Task: estimate the r2SCAN meta-GGA result for double perovskite Ca2GaNbO6.
Answer: hole effective mass mh* at 14° from the (100) normal 4.2 m₀, mh* along b 4.3 m₀ and mh* (14° from c) 4.6 m₀

Task: estimate the r²SCAN+rVV10 result for Cs2SnS3 (space group C2/m).
Answer: effective mass of electrons at an angle of 13° to the crystallographic c axis 0.50 m₀, effective mass of electrons along the crystallographic b axis 0.51 m₀ and effective mass of conduction electrons along a direction inclined 13° to the reciprocal lattice vector a* 0.72 m₀

Q: What does r2SCAN meta-GGA give for Ni2PdAl3 (space group P4/mmm)?
A: The Ni 3d partial density of states at the Fermi level per eV per Ni atom is 0.44, the Pd 4d partial density of states at the Fermi level per eV per Pd atom is 0.21 and the Al 3p partial density of states at the Fermi level per eV per Al atom is 0.25.

Task: estimate the HSE06 hybrid DFT result for MgCr2O(PO4)2 (space group Pnma).
Answer: calculated bandgap 3.98 eV

Task: estimate the r²SCAN+rVV10 result for Ba4AuSe3 (space group Pm-3m).
Answer: imaginary dielectric function ε2 (interband only) at 3 eV 3.1 and imaginary dielectric function ε2 (interband only) at 5 eV 4.5

Q: What does r²SCAN+rVV10 give for Cu(H3PO4)2(H2PO4)2 (space group P-1)?
A: The magnetization M is 0.00 μ_B/atom.

Task: estimate the r2SCAN meta-GGA result for Zr5TaZn4 (space group P4/mmm).
Answer: electronic density of states N(EF) with SO coupling 0.56 per eV per atom and spin-orbit-corrected cohesive energy E_coh 4.35 eV/atom

Task: estimate the r²SCAN + SOC result for YGaIrO6 (space group P-31c).
Answer: MAE per unit volume 8.22 MJ/m³ and MAE 5.6 meV per magnetic atom

Task: estimate the r2SCAN meta-GGA result for Ca2RuZn2 (space group Immm).
Answer: lightness in the CIE L*a*b* color space 79, CIELAB a* 0.00, CIELAB yellow-blue coordinate b* -2 and C*ab 2

Q: What does r²SCAN+U give for Li2Co3F8 (space group C2/m)?
A: The calculated bandgap is 3.74 eV.

Task: estimate the r2SCAN meta-GGA result for BaLaCuSi3 (space group Fmmm).
Answer: mean Bader basin volume V_Bader of Ba 25.5 Å3, mean Bader basin volume V_Bader of La 24.4 Å3, mean Bader basin volume V_Bader of Cu 18.8 Å3 and mean Bader basin volume V_Bader of Si 23.7 Å3

Task: estimate the r2SCAN meta-GGA result for Sr2NiHfS5 (space group Cmc2_1).
Answer: energy separation to the next valence band of the same spin 0.10 eV

Q: What does r²SCAN+rVV10 give for C14H11N3O5 (space group P-1)?
A: The carbon 2p occupation number per atom is 2.7, the centre of gravity of the occupied C 2p states with respect to the top of the valence band is -4.82 eV, the hydrogen 1s occupation number per atom is 0.7, the centre of gravity of the occupied H 1s states with respect to the top of the valence band is -5.50 eV, the oxygen 2p occupation number per atom is 4.4 and the centre of gravity of the occupied O 2p states with respect to the top of the valence band is -3.43 eV.

Task: estimate the r2SCAN meta-GGA result for ZrPd6In5 (space group Immm).
Answer: imaginary dielectric function ε2 (interband only) at 3 eV 10 and imaginary dielectric function ε2 (interband only) at 5 eV 8.6

Task: estimate the r2SCAN meta-GGA result for CsHIF7 (space group P-1).
Answer: closest H–F contact distance 1.00 Å, closest I–F contact distance 1.87 Å and closest Cs–F contact distance 2.96 Å

Task: estimate the r2SCAN meta-GGA result for RhAsP (space group P21/c).
Answer: Pugh's ratio B/G 1.57, longitudinal wave speed cL 6.48 km/s, speed of sound (transverse waves) 3.81 km/s, average acoustic velocity 4.22 km/s, ΘD 496 K and minimum lattice thermal conductivity κ_min 1.2 W/m·K

Task: estimate the r2SCAN meta-GGA result for MgIrSn3 (space group C2/m).
Answer: mean imaginary dielectric constant ε₂ due to interband transitions at wavelengths of 800 to 2500 nm 40

Q: What does r²SCAN+rVV10 give for La4IrSe3 (space group Cmmm)?
A: The imaginary dielectric function ε2 (interband only) at 3 eV is 9.6 and the imaginary dielectric function ε2 (interband only) at 5 eV is 7.9.

Task: estimate the r²SCAN+rVV10 result for Sr2P7Cl (space group C2/c).
Answer: hole effective mass mh* at 17° from the (100) normal 1.9 m₀, mh* along b 4.8 m₀ and mh* (17° from c) 5.3 m₀

Task: estimate the r²SCAN+rVV10 result for Cs3Pm2BiS6 (space group C2/m).
Answer: mean Bader basin volume V_Bader of Cs 36.1 Å3, mean Bader basin volume V_Bader of Pm 18.8 Å3, mean Bader basin volume V_Bader of Bi 22.5 Å3 and mean Bader basin volume V_Bader of S 32.6 Å3

Task: estimate the HSE06 hybrid DFT result for La4GeTeS2 (space group P2/m).
Answer: calculated bandgap 0.00 eV

Task: estimate the r2SCAN meta-GGA result for Hf27P16 (space group Immm).
Answer: closest Hf–P contact distance 2.58 Å

Task: estimate the r2SCAN meta-GGA result for Ag2CdIn2 (space group C2/m).
Answer: spectral extent of optical hyperbolicity 0.00 eV and mean imaginary dielectric constant ε₂ due to interband transitions at wavelengths of 800 to 2500 nm 35

Task: estimate the r2SCAN meta-GGA result for Mg(OH)F (space group Pnma).
Answer: ΔE(VB1–VB2) 0.00 eV

Q: What does r2SCAN meta-GGA give for Ti2Ni2Ga (space group P4/mbm)?
A: The DOS at the Fermi level is 0.52 per eV per atom.

Q: What does r2SCAN meta-GGA give for Ce3ONSe2 (space group C2/m) (remark: One structure of this formula that might lie lower, Ce3ONSe2 (from the Materials Project, space group Cm, with 21 atoms in its primitive cell), went uncalculated, so the energy above the hull may be too low)?
A: The energy above the convex hull is 2 meV atom⁻¹.

Task: estimate the r²SCAN+U result for Rb2NaNpO4 (space group P2/m).
Answer: heat of formation -2.43 eV/atom

Q: What does HSE06 hybrid DFT give for Sb2(SO4)3 (space group P2_1/c)?
A: The calculated bandgap is 5.58 eV.

Task: estimate the r2SCAN meta-GGA result for Sc2NiPt (space group Amm2).
Answer: R(450 nm) 50 %, R(550 nm) 56 %, R(633 nm) 56 % and R(650 nm) 56 %

Task: estimate the r²SCAN+rVV10 result for Ba2MgAs2 (space group Cmc21).
Answer: electron density-of-states effective mass 0.53 m₀, effective density of states in the conduction band at room temperature 9.8e+18 per cm³, energy offset of the second conduction band from the first 0.53 eV, hole effective mass mp* 0.70 m₀, hole density-of-states effective mass 0.75 m₀ and Nv at room temperature 1.6e+19 per cm³

Task: estimate the r²SCAN + SOC result for K2BaBiH (space group P4/mmm).
Answer: Eg (r2SCAN+SOC) 0.25 eV

Task: estimate the r2SCAN meta-GGA result for Y4Ru3Pt (space group Pmmm).
Answer: closest Y–Ru contact distance 2.90 Å and closest Y–Pt contact distance 2.96 Å